Computed values

Formula & Symmetry & Case & experiment & Method & Remark & Result \\
\hline
Ba2TiSnO6 & Fm-3m & - & - & AM05 & - & frequency of the highest optical mode at Γ in the computed cell 750.4 cm-1 \\
orthorhombic MoWC2 & No. 38 & - & - & DFT (r2SCAN) & - & ΔEf -0.22 eV/atom \\
tetragonal Ru2YP2 & No. 139 & in the ScRu2P2 lattice & - & AM05 & - & computed band gap 0.00 eV \\
TiPtTe4 & P-3m1 & - & - & rVV10 & - & lowest q = 0 optical phonon frequency ν_opt (minus sign if imaginary) 28.14 cm-1 \\
LaSeBr & P4/nmm & - & - & HSE06+D3 & - & ρ 6.097 g cm⁻³; average nearest-neighbor distance 3.011 angstrom; unit cell dimension a 4.506 angstrom; c-axis lattice parameter 7.987 angstrom; mean bond length between the La site and its 6 nearest neighbours 3.118 angstrom \\
CsRbTe2 & Pmc21 & -1% biaxial strain in the (001) plane & - & PET-OMat-S+D3(BJ) (machine-learned potential) & without LO-TO splitting & highest phonon wavenumber at q = 0 (without LO–TO splitting) 162 cm-1 \\
PdAg5 & Cmmm & +2.4% biaxial strain in the (100) plane & - & LDA (VWN) & - & DOS near EF (about ±0.2 eV) 0.290 states/eV per atom \\
Ti6As & P-31m & - & - & DFT (r2SCAN) & without LO-TO splitting & highest phonon wavenumber at q = 0 (without LO–TO splitting) 356 cm-1 \\
NbRuP & F-43m & - & - & DFT-PBEsol & - & computed band gap 0.17 eV \\
monoclinic CdZnBa4As4 & No. 8 & - & - & rev-vdW-DF2 & - & computed band gap 0.35 eV \\
rhombohedral BiTlF6 & No. 166 & - & - & r2SCAN0 & - & computed band gap 4.05 eV \\
orthorhombic Pt5Mg & No. 65 & uniaxial strain ε = -0.75% along [100] & - & EAM (force field) & - & mean atomic volume 15.4 Å³ per atom \\
orthorhombic MoHg3N4 & No. 31 & - & - & HISS & - & me* 0.97 m₀ \\
trigonal PtZr2S6 & No. 164 & uniaxial strain ε = +3% along [1-100] & - & MN15 & - & computed Eg^dir 3.526 eV \\
hexagonal LaCO3F & No. 189 & strained +2.4% in shear between [0001] and [11-20] & - & DFT-PBEsol & without LO-TO splitting & highest phonon wavenumber at q = 0 (without LO–TO splitting) 1450 cm-1 \\
tetragonal Ga2AgZr & No. 123 & under an applied pressure of 6 GPa & - & vdW-DF3-opt1 & - & computed band gap 0.00 eV \\
tetragonal InY2La & No. 123 & - & - & DFT (r2SCAN) & - & DOS near EF (about ±0.2 eV) 0.966 states/eV per atom; average Fermi velocity 3.107 10⁵ m/s; free-carrier plasma energy averaged over all directions 3.537 eV; in-plane Drude plasma frequency 3.766 eV; free-carrier plasma energy in the c direction 3.027 eV; orientation-averaged ρλ product 15.57 10⁻¹⁶ Ω m² \\
orthorhombic GaPtNiCa2 & No. 44 & - & - & DFT-PBEsol & - & bulk modulus B 78 GPa \\
BaMgAu2V2O8 & P-3 & - & - & hybrid DFT (HSE06) & - & lowest q = 0 optical phonon frequency ν_opt (minus sign if imaginary) 18.49 cm-1 \\
LaFe2Ge2 & I4/mmm & - & - & hybrid DFT (HSE06) & - & DOS near EF (about ±0.2 eV) 0.319 states/eV per atom \\
trigonal Sn3MoS7Se & No. 156 & - & - & hybrid DFT (HSE06) & - & computed band gap 0.00 eV \\
rock-salt scandium monosulphide & No. 225 & uniaxial strain ε = -0.75% along [001] & unstrained ScS (Fm-3m): volume = 17.23 Å³/atom (diffraction) & rev-vdW-DF2 & - & mean atomic volume 17.3 Å³ per atom \\
trigonal AlIn2NSb2 & No. 156 & - & - & hybrid DFT (HSE06) & - & computed band gap 0.00 eV \\
Ga3Al2As3P2 & Cm & +0.75% shear strain between [001] and [010] & - & GFN1-xTB (tight binding) & - & E_strained − E_unstrained 0.163 meV/atom; shearing stress 0.313 GPa \\
tetragonal Al2Cu2PtIrTa2 & No. 115 & - & - & PET-MAD-S 1.6 (machine-learned potential) & without LO-TO splitting & highest phonon wavenumber at q = 0 (without LO–TO splitting) 313 cm-1 \\
tetragonal Zn2AuMg & No. 119 & - & - & DFT (r2SCAN) & without LO-TO splitting & highest phonon wavenumber at q = 0 (without LO–TO splitting) 262 cm-1 \\
orthorhombic IrTi5 & No. 65 & - & - & DFT (r2SCAN) & - & ΔEf -0.38 eV/atom \\
rhombohedral GaZn3ScO6 & No. 160 & - & - & DFT-PBEsol & - & hole eff. mass (directional harmonic avg.) 1.040 m₀; Voigt–Reuss–Hill shear modulus 54.88 GPa; E_Hill 148.2 GPa; C11 247.9 GPa; C12 136.7 GPa \\
orthorhombic YSBr & No. 59 & - & - & hybrid DFT (HSE06) & - & computed band gap 3.86 eV \\
orthorhombic Hg2SrO3 & No. 71 & - & - & hybrid DFT (HSE06) & - & computed band gap 0.00 eV \\
trigonal ZrTaC & No. 156 & in the HfZrC lattice & - & DFT-PBEsol & without LO-TO splitting & highest phonon wavenumber at q = 0 (without LO–TO splitting) 556 cm-1 \\
TaZnAl2 & I4/mmm & - & - & DFT-PBEsol & without LO-TO splitting & highest phonon wavenumber at q = 0 (without LO–TO splitting) 352 cm-1 \\